Simulation summary

When LiPN2 (I-42d) (at 5 GPa) is calculated with DFT-PBEsol, the relative change in volume ΔV/V_0 is -3.295 %.
We ran DFT-PBEsol on BAl3As4 (R3m) and found that its average volume per atom is 20.6 Å^3/atom.
When intermetallic TaNb2 (I4/mmm) is calculated with DFT-PBEsol, the mean density of states in a window of roughly ±0.2 eV centred on E_F is 1.350 states/eV per atom, the mean carrier speed at the Fermi energy is 4.935 10⁵ m/s, the arithmetic mean of the Voigt and Reuss shear moduli is 47.30 GPa, the Young's modulus (Voigt–Reuss–Hill average) is 131.1 GPa, the elastic tensor component C11 is 279.9 GPa and the elastic tensor component C12 is 144.4 GPa.
When the magnesium zinc telluride MgZnTe2 (P-4m2) (biaxial ε_∥ = -3%, (001) plane) is calculated with MACE-MPA-0+D3(BJ) (machine-learned potential), the E(ε) − E(0) is 7.742 meV per atom and the mean in-plane normal stress in the tension-positive convention is -1.394 GPa.
When cubic strontium difluoride is calculated with optB88-vdW, the electron band mass is 0.51 m0.
When SnGeSSe (R3m) is calculated with DFT-HSE06, the theoretical band gap is 0.36 eV.
When B2 MgAu (Pm-3m) (-2.4% uniaxial strain along [001]) is calculated with vdW-DF-cx, the resistivity–mean free path product in the basal plane is 8.710 10⁻¹⁶ Ω m², the ρλ product along [001] is 8.665 10⁻¹⁶ Ω m², the E(ε) − E(0) is -0.486 meV per atom and the σ (uniaxial, tension positive) is -0.625 GPa.
We ran DFT-PBE on AuCu3-type LaPd3 (remark: doubtful) and found that its mean carrier speed at the Fermi energy is 7.524 10⁵ m/s.
We ran PET-MAD-S 1.6 (machine-learned potential) on intermetallic AgCu2Al (P-3m1) and found that its bulk modulus K is 113 GPa.
We ran DFT-r2SCAN on Al2AsP (P-4m2) and found that its electron band mass is 0.30 m0.
We ran DFT-PBEsol on alpha-GeTe (R3m) (-2% uniaxial strain along [1-100]) (remark: doubtful: the gap is so narrow that the bands may be crossed or inverted) and found that its theoretical band gap is 0.12 eV. As measured, unstrained GeTe (distorted rock salt, R3m) has a band gap of 0.6 eV.
When barium carbonate (BaCO3) (R3m) is calculated with DFT-r2SCAN, the average volume per atom is 14.9 Å^3/atom. When BaCO3 (Pnma) is measured, the volume is 15.23 Å³/atom (298 K, diffraction).